| Formula | Space group | System | Method | Remark | Result | lab value |
|---|---|---|---|---|---|---|
| Co2Al5 | P63/mmc | - | AM05 | - | a-axis length 7.602 Å; lattice parameter c 7.519 Å | a = 7.656, c = 7.593 Å |
| KCu4AsS4 | P21 | - | vdW-DF3-opt2 | - | V/N 19.2 Å^3/atom | volume 19.65 Å³/atom (293 K, diffraction) |
| rock-salt CaS | Fm-3m | - | r2SCAN | - | ΔHf -2.47 eV/atom | formation enthalpy -482 kJ/mol (cubic) |
| hexagonal Pd2Si | - | - | revTPSS | - | longitudinal elastic wave velocity 5.48 km/s; speed of sound (shear) 2.51 km/s; Debye temperature TD 341 K | Debye temperature 337 K (calorimetric, low-temperature specific heat) |
| NaCrSi2O6 | C2/c | - | rVV10 | - | elastic stiffness c33 274 GPa; elastic stiffness c44 66.1 GPa; elastic stiffness c66 93.6 GPa | - |
| tetragonal spinel LiZnNbO4 | - | - | PBEsol | - | a-axis length 6.060 Å; lattice parameter c 8.342 Å | a = 6.082 Å (tetragonally distorted spinel) |
| Ba2B10O17 | P-1 | at the r2SCAN geometry | PBEsol-1/2 | - | theoretical smallest valence-to-conduction band separation at the same k-point 8.21 eV | - |
| CeOs4P12 | Im-3 | - | rev-vdW-DF2 | - | effective isotropic shear modulus μ 121 GPa; effective isotropic Young modulus Y 296 GPa; polycrystalline Poisson's ratio ν 0.223; elastic stiffness c11 347 GPa; elastic stiffness c12 93.8 GPa; elastic stiffness c13 93.8 GPa | - |
| Zn3In2S6 | P3m1 | - | vdW-DF3-opt2 | - | a-axis length 3.872 Å; lattice parameter c 18.278 Å | a = 3.87, c = 18.9 Å (X-ray diffraction) |
| CsLaP4O12 | P21 | - | PBEsol | - | a-axis length 7.240 Å; cell parameter along the b axis 9.323 Å; lattice parameter c 8.871 Å; unit cell parameter beta 99.25 ° | - |
| Rb3Ti3O(PO4)3(P2O7) | Pca21 | - | r2SCAN0 | - | V/N 13.6 Å^3/atom | - |
| beta-brass (CuZn) | Pm-3m | - | LDA | - | a-axis length 2.870 Å | a = 2.951 Å (CsCl type (B2)) |
| Ca2N | R-3m | - | optB86b-vdW | - | elastic stiffness c33 58.9 GPa; elastic stiffness c44 4.2 GPa; elastic stiffness c66 38.0 GPa | - |
| eta-TiNi3 | - | - | r2SCAN | - | ΔHf -0.47 eV/atom | formation enthalpy -140.16 kJ/mol (298 K) |
| Bi2ZnB2O7 | Pba2 | - | B3LYP | - | V/N 12.6 Å^3/atom | volume 12.13 Å³/atom (293 K, diffraction) |
| rock-salt UO | - | - | r2SCAN+D4 | - | V/N 14.4 Å^3/atom | volume 14.89 Å³/atom (diffraction) |
| Ti3AlC2 | P63/mmc | - | PBE+D3 | - | longitudinal elastic wave velocity 9.03 km/s; speed of sound (shear) 5.64 km/s; Debye temperature TD 800 K | longitudinal speed of sound 8.88 km/s (polycrystal, ultrasonic pulse-echo), transverse speed of sound 5.44 km/s (polycrystal, ultrasonic pulse-echo), Debye temperature 758 K (polycrystal, from elastic constants, ultrasonic pulse-echo) |
| Sm2Mn3Sb4S12 | C2/m | - | r2SCANh | - | V/N 22.2 Å^3/atom | volume 22.05 Å³/atom (293 K, diffraction) |
| rock-salt RbCl | Fm-3m | - | r2SCANh | - | Debye temperature TD 174 K | Debye temperature 169 K (from elastic constants at 4.2 K) |
| T′-phase Nd2CuO4 | - | - | rVV10 | - | V/N 14.1 Å^3/atom | volume 13.53 Å³/atom (diffraction) |
| alpha-MoO3 | - | - | B3LYP | it relaxed far from the starting structure | theoretical energy gap 3.75 eV | optical gap 3.05 eV |
| rock-salt DyAs | - | - | B3LYP | - | ΔHf -1.75 eV/atom | formation enthalpy -78.1 kcal/mol (NaCl structure) |
| Ba3Ho2P4S16 | Pbcn | - | r2SCANh | 4f levels left out | theoretical smallest valence-to-conduction band separation at the same k-point 3.41 eV | - |
| Ta2NiS5 | Cmcm | - | vdW-DF-cx | - | V/N 19.3 Å^3/atom | - |
| diamond cubic Sn | - | - | PBEsol, at 300 K with vibrations, on the crystal relaxed again in that | - | V/N 35.2 Å^3/atom | volume 34.19 Å³/atom (diffraction) |
| Pd2TiIn | Fm-3m | - | B3LYP | - | V/N 17.2 Å^3/atom | - |
| A15 V3Sn | Pm-3n | - | r2SCAN0 | - | theoretical energy gap 0.57 eV | band gap 0 eV (A15, a metal, no gap) |
| chalcopyrite CdGeAs2 | - | - | rVV10 | - | ΔHf -0.07 eV/atom | formation enthalpy -64.8 kJ/mol, or -0.168 eV/atom |
| Na2SO3 | P-3 | - | B3LYP | - | V/N 13.5 Å^3/atom | volume 13.10 Å³/atom (diffraction) |
| delafossite LaCuO2 | R-3m | - | r2SCAN | without LO-TO splitting | highest-frequency Γ mode without LO–TO splitting 651 cm⁻¹ | highest zone-centre phonon 652 cm⁻¹ (3-layer polytype, powder, Raman) |
| CsYZnSe3 | Cmcm | - | r2SCANh | - | a-axis length 4.156 Å; cell parameter along the b axis 16.047 Å; lattice parameter c 10.979 Å | a = 4.141, b = 15.815, c = 10.928 Å (153 K, diffraction, on the paper's own axes) |
| VCl3 | R-3 | - | r2SCAN+rVV10 | in its own antiferromagnetic order | net spin moment 0.00 μB per atom | - |